First-principles data

r²SCAN gives tellurium incorporated on the phosphorus sublattice (Te<sub>P</sub>) in rock-salt InP [#225] (1 out of 27) a length of lattice vector a of 5.522 Å, an average distance from the impurity site to the 6 nearest atoms of 2.943 Å and a change in average atomic volume of 1.453 %.
r²SCAN predicts that silicon incorporated on the phosphorus sublattice (Si<sub>P</sub>) (site 6 of 7) in In<sub>5</sub>Al<sub>3</sub>P<sub>7</sub>As [#160] (1 out of 28) has a length of lattice vector a of 4.072 Å, a c-axis length of 80.45 Å, an average distance from the impurity site to the 4 nearest atoms of 2.537 Å and a change in average atomic volume of 0.183 %.
r²SCAN predicts that Si substituting for Al (site 1 of 2) in HgAl2S4 [I-4] (1 in 10) has a length of lattice vector a of 5.677 Å, a c-axis length of 9.972 Å, an average distance from the impurity site to the 4 nearest atoms of 2.146 Å and a change in average atomic volume of 0.834 %.
r²SCAN predicts that BaGe3 [I4/mmm] has a length of lattice vector a of 7.766 Å and a c-axis length of 12.97 Å. Experimentally, BaGe3 (I4/mmm) has a = 7.826, c = 12.795 Å (293 K, synchrotron powder XRD).
r²SCAN gives Ni substituting for Al in Nb2AlC MAX phase [P63/mmc] (1 in 8) a length of lattice vector a of 3.106 Å, a c-axis length of 13.86 Å, an average distance from the impurity site to the 12 nearest atoms of 2.970 Å and a change in average atomic volume of -0.420 %.
HSE gives Ba2ZnO2Cl2 [C2/m] a length of lattice vector a of 11.66 Å, a cell parameter along the b axis of 4.170 Å and a c-axis length of 7.895 Å.
r²SCAN gives lead incorporated on the arsenic sublattice (Pb<sub>As</sub>) in Nb<sub>3</sub>AsTe<sub>3</sub> [#176] (1 out of 6) a length of lattice vector a of 10.52 Å, a c-axis length of 3.633 Å, an average distance from the impurity site to the 6 nearest atoms of 2.873 Å and a change in average atomic volume of 1.980 %.
HSE predicts that vanadium incorporated on the indium sublattice in YInO<sub>3</sub> [#185] (1 out of 6) has a length of lattice vector a of 6.237 Å, a c-axis length of 12.20 Å, an average distance from the impurity site to the 5 nearest atoms of 1.992 Å and a change in average atomic volume of -1.696 %.